* Ti₁₅In₆Bi₂As [Fmmm]: PBEsol V/N 17.8 Å³/atom
* La2CuO4 [Cmce], +2.25% shear strain between [001] and [100]: r2SCAN density of states within about 0.4 eV of the Fermi energy 0.143 states/eV per atom, strain energy per atom 2.060 meV per atom, shear component of the stress tensor 2.142 GPa
* Li₄IrAuIn₂ [P6̄m2]: LDA (remark: doubtful) density of states within about 0.2 eV of the Fermi energy 0.395 states/eV per atom
* AgCuBi₂O₂Se₂ [P4̄m2]: sX-LDA computed direct band gap 1.396 eV
* CsCl-type CoSi [Pm3̄m], [001] axis strained uniaxially by +0.8%: N12 V/N 10.7 Å³/atom
* VAg8 [I4/mmm]: r2SCAN index of refraction at 589 nm 1.456
* LaSiO [R3̄m]: evGW0@PBEsol computed E_gap 0.79 eV
* RbPaF₆ [Cmme]: LDA (remark: doubtful) me* 7.48 m_e
* TaW₄S₉Te [R3m]: rev-vdW-DF2 V/N 18.8 Å³/atom
* C₄H₄N₆S₅ [P2₁/c]: HSE06+D3 computed direct band gap 1.914 eV
* InAl5As4Bi2 [P3m1]: PBEsol V/N 26.4 Å³/atom
* C₁₂H₄I₄O₂S₄ [P1̄], pressure: 4.5 GPa: r²SCAN+D3(BJ) length of lattice vector a 6.511 Å, b 6.909 Å, unit-cell edge length c 9.352 Å, density ρ 3.693 g cm⁻³, average nearest-neighbor distance 1.421 Å, minimum first-shell distance around H 1.076 Å; vs measured: C12H4I4O2S4 (P-1): a = 7.1, b = 7.729, c = 9.751 Å (single crystal, 300 K, synchrotron single-crystal X-ray diffraction, on the paper's own axes)
* Pb₃SnSe₄ [C2/m]: HSE06 length of lattice vector a 14.39 Å, b 4.334 Å, unit-cell edge length c 7.513 Å, density ρ 7.604 g cm⁻³, average nearest-neighbor distance 3.043 Å, lattice angle β of the conventional cell 100.1 °
* Sn₄SSe₆Te [P3m1], [112̄0] axis strained uniaxially by +4.5%: OFR2 density of states within about 0.4 eV of the Fermi energy 0.146 states/eV per atom
* Mg3PdAu5Zn3 [Imm2], +1% uniaxial strain along [100]: CHGNet 0.3.0 (machine-learned potential) V/N 16.8 Å³/atom
* Ag₂NiAu [P4/mmm], pressure: 1.5 GPa: TPSS (remark: doubtful: the average over energy may be far from the value at the Fermi level itself, and can even change the other way) density of states within about 0.2 eV of the Fermi energy 0.632 states/eV per atom